DFT results

vdW-DF-cx run on SnBaAg₂S₄ in I222, orthorhombic finished: theoretical energy gap = 0.26 eV [expt.: band gap = 1.88 eV (orthorhombic, single crystal)]
DFT-HSE06 run on PdGeI₆ in R3, rhombohedral finished: theoretical energy gap = 0.52 eV
DFT-HSE06 run on NbKrIBr₄ in P1̄, triclinic finished: theoretical energy gap = 2.21 eV
HSEsol run on Li3BiF6 in P63/m finished: theoretical energy gap = 5.99 eV
DFT-HSE06 run on BiNaF₄ in Pmn2₁, orthorhombic finished: theoretical energy gap = 5.97 eV
DFT-HSE06 run on LiNaRb₂Te₂ in Pccm, orthorhombic finished: theoretical energy gap = 2.98 eV
DFT-HSE06 run on Bi₂HoO₄Br in P4/mmm, tetragonal (remark: 4f levels left out) finished: theoretical energy gap = 2.25 eV
DFT-HSE06 run on thortveitite (Sc₂Si₂O₇) finished: theoretical energy gap = 6.39 eV
DFT-HSE06 run on Ca₂BaSb₂ in P3̄m1, trigonal finished: theoretical energy gap = 1.73 eV
DFT-HSE06 run on AgLiCs₂Cl₄ in I4̄2d, tetragonal finished: theoretical energy gap = 5.05 eV
HSE06+D3 run on cubic spinel Al₂ZnS₄ finished: theoretical energy gap = 3.46 eV [expt.: band gap = 3.5 eV (single crystal, 300 K, optical absorption edge)]
DFT-HSE06 run on KB2AsO6 in Cc finished: theoretical energy gap = 4.55 eV
DFT-r2SCAN run on KTa(PO4)2 in C2/m finished: theoretical energy gap = 4.00 eV
DD-r²SCANH with spin-orbit coupling run on WLi₂O₄-I finished: theoretical energy gap = 9.10 eV [expt.: optical gap = 4.1 eV (direct-transition Tauc fit, Kubelka-Munk Tauc plot)]
DFT-HSE06 run on BePO₃F in C2/m, monoclinic finished: theoretical energy gap = 8.35 eV
DFT-r2SCAN run on NaBC₅ in Imm2, orthorhombic finished: theoretical energy gap = 0.00 eV